Computed values

AM05 run on BiCo3CuIn (#156) finished: magnetic moment = 0.17 Bohr magnetons per atom
GAM run on high-temperature O5V3 (#15) finished: magnetic moment = 0.62 Bohr magnetons per atom
vdW-DF run on Fe2Ni3Pd3 (#47), (001) biaxial strain, ε_∥ = -3%, ε_⊥ = 0 finished: magnetic moment = 1.12 Bohr magnetons per atom
DFT (PBEsol) run on CrFePt2 (#59) (remark: doubtful) finished: magnetic moment = 0.26 Bohr magnetons per atom
DFT (PBEsol) run on InPu (#123) finished: magnetic moment = 2.82 Bohr magnetons per atom
DFT-LDA run on Hf2O8TiV (#21) finished: magnetic moment = 0.08 Bohr magnetons per atom
MS0 run on CaFe2Si2 (#139), at 2 GPa finished: magnetic moment = 0.65 Bohr magnetons per atom
DFT (PBEsol) run on MnCo2B4 (Immm) finished: magnetic moment = 0.22 Bohr magnetons per atom
BEEF-vdW run on Co5Si (#65) finished: magnetic moment = 1.09 Bohr magnetons per atom
r2SCAN meta-GGA run on MnAu8Cu2 (C2/m), -1.5% biaxial strain in the (100) plane finished: magnetic moment = 0.40 Bohr magnetons per atom
mBEEF run on GdGe2MnRu (#119) finished: magnetic moment = 0.85 Bohr magnetons per atom
optPBE-vdW run on Mo2Cr3Fe (R-3m), on the lattice of Nb2Cr3Fe finished: magnetic moment = 0.17 Bohr magnetons per atom
DFT (PBEsol) run on CoLa2NiRu2 (#12), at the lattice parameters of La2IrRu2Ni finished: magnetic moment = 0.15 Bohr magnetons per atom
MGGAC run on CrGa2Sb2 (#72) finished: magnetic moment = 0.40 Bohr magnetons per atom
LDA+U run on Ba3MnO6Sb2 (#164), at 9 GPa finished: magnetic moment = 0.38 Bohr magnetons per atom
r2SCAN meta-GGA run on KCdCoF6 (Imma) finished: magnetic moment = 0.00 Bohr magnetons per atom
optB88-vdW+SOC run on CoGaU (#189), (0001) biaxial strain, ε_∥ = +2.4%, ε_⊥ = 0 finished: magnetic moment = 0.34 Bohr magnetons per atom; vs experiment: unstrained CoGaU (P-62m): saturation moment per atom 0.1867 μB (1.8 K, spontaneous magnetisation along c)
OFR2 run on FePt2Ga (I4/mmm), -1% uniaxial strain along [001] finished: magnetic moment = 0.83 Bohr magnetons per atom
PBE+U run on Ba4Cr5MgO15 (#10) finished: magnetic moment = 0.40 Bohr magnetons per atom
DFT (PBEsol) run on CrBO4 (I-4) finished: magnetic moment = 0.17 Bohr magnetons per atom
WC run on CuF6Mo (#148) finished: magnetic moment = 0.12 Bohr magnetons per atom
r2SCAN meta-GGA run on CoGa2O6 (#58), at the lattice parameters of IrGa2O6 finished: magnetic moment = 0.33 Bohr magnetons per atom
r2SCAN meta-GGA run on FeMn2Si (#216) finished: magnetic moment = 1.97 Bohr magnetons per atom
MGGAC run on BiFeO3 (P4mm) finished: magnetic moment = 0.00 Bohr magnetons per atom; vs experiment: BiFeO3 (perovskite): saturation moment per atom 0.01 μB (in a saturating field, 5 K, weak ferromagnetism of canted antiferromagnet, epitaxial film, SQUID magnetometry)